DFT results

When Co4Cu3Al [No. 8] is calculated with MACE-MPA-0 (machine-learned potential), the bulk modulus is 151 GPa.
When CaCd2S3 [No. 12] is calculated with PBEsol, the bulk modulus is 75 GPa.
When C18H14N2O2Te2 [No. 14] is calculated with r²SCAN+D3(BJ), the bulk modulus is 14 GPa.
We ran SevenNet-0 (machine-learned potential) on BaGa2O4 [No. 62] and found that its bulk modulus is 107 GPa.
We ran MACE-MPA-0+D3(BJ) (machine-learned potential) on Ca2BiTaO6 [C2/m] and found that its bulk modulus is 139 GPa.
When FeCoPtNi [No. 47] is calculated with EAM (force field), the bulk modulus is 185 GPa.
When Hf2CrZn [No. 123] (cell parameters taken from Ti2CrZn) is calculated with PBEsol, the bulk modulus is 248 GPa.
When Pt2Sn5 [No. 166] is calculated with r2SCAN, the bulk modulus is 89 GPa.
We ran PBEsol on Ba2AgCd4Al3 [P-4m2] (on the lattice of Ba2AgIn4Al3) and found that its bulk modulus is 43 GPa.
We ran PET-OMat-S (machine-learned potential) on Fe5GaGe2 [No. 139] and found that its bulk modulus is 162 GPa.
When RbNaGeF6 [No. 149] is calculated with PET-MAD-S 1.6 (machine-learned potential), the bulk modulus is 26 GPa.
We ran MACE-MPA-0 (machine-learned potential) on BaPbTeO6 [No. 149] and found that its bulk modulus is 74 GPa.
When L12 HfPt3 is calculated with PBEsol, the bulk modulus is 258 GPa.
We ran rev-vdW-DF2 on Zr2SnSe6 [No. 162] and found that its bulk modulus is 31 GPa.
When Ga5N4P [I-4m2] is calculated with MACE-MPA-0 (machine-learned potential), the bulk modulus is 111 GPa.
We ran SevenNet-l3i5 (machine-learned potential) on Ba3SeO6 [No. 148] and found that its bulk modulus is 91 GPa.
We ran r2SCAN on BeSiAs2 [No. 38] and found that its bulk modulus is 81 GPa.
When AgSbTe2 [Cmmm] is calculated with AM05, the bulk modulus is 62 GPa. When AgSbTe2 (rocksalt (B1), disordered Ag/Sb, Fm-3m) is measured, the bulk modulus is 45 GPa (powder, 300 K, high-pressure X-ray diffraction).
When W3ZrS7Te [No. 156] is calculated with GFN1-xTB (tight binding) (remark: doubtful: it relaxed to a cell whose proportions differ from the given one's by over 8%), the bulk modulus is 63 GPa.
When half-Heusler ScNiSb [No. 216] is calculated with SevenNet-0 (machine-learned potential), the bulk modulus is 97 GPa.
We ran SevenNet-0 (machine-learned potential) on LaGaH4F2 [No. 139] and found that its bulk modulus is 23 GPa.
When YScTl2Se4 [No. 10] is calculated with HSE06, the bulk modulus is 44 GPa.
When NbMoCdC [No. 164] is calculated with PBEsol, the bulk modulus is 172 GPa.
We ran SevenNet-0 (machine-learned potential) on EuGaPb [No. 194] and found that its bulk modulus is 39 GPa.